{"compound": "ZnGa2SnAs4", "space_group": "I-4", "method": "HSE", "calculated bandgap energy [eV]": 0.85}
{"compound": "(111)-oriented Ca1 O6 V2 surface", "space_group": "C2/m", "method": "r²SCAN", "surface energy per unit area [J/m^2]": 0.50}
{"compound": "Ti4ZnB6", "space_group": "Cmmm", "method": "r²SCAN", "calculated bandgap energy [eV]": 0.00}
{"compound": "fluorite-type NiSi2", "method": "r²SCAN", "mean atomic volume [Å³ per atom]": 13.0, "experiment": "volume = 13.17 Å³/atom (diffraction)"}
{"compound": "O4 S1 V1", "space_group": "Cmcm", "method": "HSE", "calculated bandgap energy [eV]": 4.44}
{"compound": "O3 Si1 Zn1", "space_group": "Pbca", "method": "r²SCAN", "mean atomic volume [Å³ per atom]": 11.1, "experiment": "volume = 10.91 Å³/atom (diffraction)"}
{"compound": "Bi1 O6 Rh3", "space_group": "C2/m", "method": "r²SCAN", "calculated bandgap energy [eV]": 1.06}
{"compound": "cubic perovskite SrTcO3", "method": "r2SCAN with the gap of HSE06, with independent particles", "film k at 365 nm": 1.56, "index of refraction of the film at 365 nm": 3.81}
{"compound": "Cu1 O8 P2 Sr2", "space_group": "C2/m", "method": "r2SCAN+U", "formation energy per atom [eV atom⁻¹]": -2.78}
{"compound": "ZrNi2Be3", "space_group": "P6/mmm", "method": "r2SCAN+rVV10", "remark": "the magnetic order is undecided", "maximum local magnetic moment [Bohr magnetons]": 0.08, "saturation magnetization [T]": 0.06, "abs(P(EF)) [%]": 17, "E(lowest non-FM order) − E(FM) [meV per magnetic atom]": 2}
{"compound": "Au1 Ge1 Lu1", "space_group": "F-43m", "method": "r²SCAN", "K0 [GPa]": 101}
{"compound": "Be2 Mn1 Te3", "space_group": "Imm2", "method": "r2SCAN+rVV10", "shear modulus of elasticity [GPa]": 27, "Young's modulus (Y) [GPa]": 70}